First-principles data

We ran hybrid DFT (HSE06) on monoclinic Cu2IrNi4 (C2/m, monoclinic) and found that its bulk modulus K is 202 GPa. Experiment gives CdSe (P63mc) a bulk modulus of 55 GPa. When rhombohedral CdSe (R3m, rhombohedral) is calculated with DFT (PBEsol), the bulk modulus K is 52 GPa. When trigonal Ge3SeTe2 (P3m1, trigonal) is calculated with rev-vdW-DF2, the bulk modulus K is 38 GPa. When Ba3Sr3Zn2CdGe3 (Imm2) is calculated with PET-OMAD-S (machine-learned potential), the bulk modulus K is 31 GPa. When Zr4FeCu3 (P4/mmm) is calculated with SevenNet-0 (machine-learned potential) (remark: doubtful: it relaxed to a cell whose proportions differ from the given one's by over 8%), the bulk modulus K is 125 GPa. We ran PET-OMat-S (machine-learned potential) on hexagonal MnU2 (P6/mmm, hexagonal) and found that its bulk modulus K is 188 GPa. We ran vdW-DF3-opt1 on hexagonal CrP2 (P-6m2, hexagonal) and found that its bulk modulus K is 143 GPa. Measurements on C (diamond, Fd-3m) find a bulk modulus of 442 GPa (ultrasonic measurement). We ran DFT (PBEsol) on C (P43212) and found that its bulk modulus K is 418 GPa. We ran hybrid DFT (HSE06) on tetragonal Pb3NiBa (I4mm, tetragonal) (cell parameters taken from BaPdPb3) and found that its bulk modulus K is 36 GPa. When orthorhombic CdCa2O3 (Immm, orthorhombic) (cell parameters taken from Ca2MgO3) is calculated with DFT-LDA, the bulk modulus K is 188 GPa. In experiments on V2ZnO6 (monoclinic ambient phase, C2/m), the bulk modulus is 129 GPa (300 K, high-pressure synchrotron powder XRD). We ran MACE-MPA-0+D3(BJ) (machine-learned potential) on orthorhombic V2ZnO6 (Amm2, orthorhombic) and found that its bulk modulus K is 64 GPa. When trigonal Na3ClBr2 (P-3m1, trigonal) is calculated with SevenNet-l3i5 (machine-learned potential), the bulk modulus K is 20 GPa. We ran MACE-MPA-0+D3(BJ) (machine-learned potential) on tetragonal ordered LaYO2I1.5Br0.5 (I4mm, tetragonal) and found that its bulk modulus K is 34 GPa. We ran MACE-MPA-0 (machine-learned potential) on MgAl2PbO6 (R3) and found that its bulk modulus K is 162 GPa. We ran AM05 on trigonal Hf2C (P-3m1, trigonal) and found that its bulk modulus K is 148 GPa. We ran MACE-MPA-0 (machine-learned potential) on tetragonal Ni3Pt4Os (I4/mmm, tetragonal) and found that its bulk modulus K is 248 GPa. When orthorhombic SnSrS3 (Cmcm, orthorhombic) is calculated with PET-MAD-S 1.6 (machine-learned potential), the bulk modulus K is 63 GPa. We ran PET-OMAD-S (machine-learned potential) on orthorhombic Cd3STe2 (Imm2, orthorhombic) and found that its bulk modulus K is 45 GPa. We ran PET-OMat-S (machine-learned potential) on Mg2Hg3S4Se (I-4m2) and found that its bulk modulus K is 49 GPa. We ran DFT (PBEsol) on monoclinic AlPd2Si (P21/c, monoclinic) and found that its bulk modulus K is 157 GPa. When tetragonal Ga2BP2As (I-4m2, tetragonal) (cell parameters taken from Al2BP2As) is calculated with DFT (PBEsol), the bulk modulus K is 92 GPa. When monoclinic ZnSnPbSe3 (P21/m, monoclinic) is calculated with SevenNet-0 (machine-learned potential), the bulk modulus K is 21 GPa. When trigonal Co5Ir2Ag3 (P3m1, trigonal) is calculated with PET-OMat-S (machine-learned potential), the bulk modulus K is 168 GPa. We ran DFT (r2SCAN) on hexagonal Ga2PbNi2 (P63/mmc, hexagonal) and found that its bulk modulus K is 107 GPa. We ran MACE-MPA-0 (machine-learned potential) on orthorhombic In4Cu2LuY (Amm2, orthorhombic) and found that its bulk modulus K is 72 GPa. We ran SevenNet-0 (machine-learned potential) on tetragonal Tl2NiNaF6 (I4/mmm, tetragonal) (remark: doubtful) and found that its bulk modulus K is 54 GPa. We ran MACE-MPA-0 (machine-learned potential) on monoclinic Sn4Pd2Ni (Cm, monoclinic) and found that its bulk modulus K is 89 GPa. We ran DFT (PBEsol) on tetragonal ZnNiFe2C (P4/mmm, tetragonal) (cell parameters taken from Fe2NiZnN) and found that its bulk modulus K is 214 GPa. When MgCd2SSe2 (Imm2) is calculated with DFT (r2SCAN), the bulk modulus K is 54 GPa. When CdFe2O4 (Imma) is calculated with PET-OMat-S (machine-learned potential), the bulk modulus K is 149 GPa. When Pt5Au (P4/mmm) is calculated with hybrid DFT (HSE06), the bulk modulus K is 244 GPa. We ran GAM on tetragonal Al2In4Sb3As3 (P-4m2, tetragonal) and found that its bulk modulus K is 39 GPa.